crystal, space group, case, functional, remark, result, lab value
Nd₂CoNiSi₂, P-4m2, -, r2SCAN+rVV10, 4f moments left out, magnetic moment 0.26 μB per atom, -
NiIrP6, Pmmn, (010) surface, DFT (r2SCAN), -, γ_surf 1.10 J/m2, -
Ti₂Co₂GeTe(213) slab, I-42d, no spin, DFT (r2SCAN), may be polar, γ_surf 1.96 J/m2, -
Mn₂AlTe₄, Pnma, -, DFT (r2SCAN), -, mass density 5.37 g cm⁻³; decomposition energy ΔE_d (compound minus competing phases) 38 meV/atom; atomisation energy per atom 3.25 eV/atom; DOS(E_F) 0.35 per eV per atom, -
bcc sodium, -, no spin, DFT (r2SCAN), -, mean atomic volume 37.7 Å3/atom, "Na (Im-3m): volume 37.71 Å³/atom (5 K, diffraction)"
Ni₉ZnGa₂, P4/mmm, -, DFT (r2SCAN), -, shear modulus 86 GPa; E-modulus 225 GPa, -
Ca2LaRu2O7, Cmc21, -, r2SCAN+rVV10, the magnetic order is undecided, highest magnetic moment on any atom 0.88 Bohr magnetons; μ_0M 0.00 T; abs(P(E_F)) 0.00 %; energy gain of the FM state over the most stable alternative spin configuration -4 meV per magnetic atom, -
RaB₆(111) slab, Pm-3m, -, r2SCAN+rVV10, -, γ_surf 2.04 J/m2, -